First-principles data

orthorhombic Lu₆Ni₂Ga (Immm, no. 71) by GGA-PBE → volume per atom 22.7 Å³/atom
rhombohedral PtPdNi₄ (R3̄m, no. 166) by GGA-PBE → formation energy 0.31 eV/atom
rhombohedral NbZrCN (R3m, no. 160), P = 2.5 GPa by MACE-MPA-0 (machine-learned potential) → volume per atom 11.7 Å³/atom
WC-type NbN by GGA-PBE → volume per atom 10.9 Å³/atom [experiment: volume = 10.44 Å³/atom (diffraction)]
tetragonal Rb₂CoZnF₆ (P4/mmm, no. 123) by r²SCAN → total magnetic moment per atom 0.30 Bohr magnetons per atom
monoclinic Zn₂As₂O₇ (C2/m, no. 12), under uniaxial strain of +2% in the [010] direction by r²SCAN → maximum first-shell bond length around oxygen 1.716 angstrom, ⟨ε_⊥⟩ -0.724 %
orthorhombic SrY₂CoO₅ (Immm, no. 71), -1.2% isotropic strain within the (001) plane by GGA-PBEsol → maximum first-shell bond length around oxygen 2.349 angstrom, out-of-plane strain normal to (001) 0.764 %
rhombohedral ScAlO₃ (R3̄, no. 148) by LDA → calculated E_gap 4.50 eV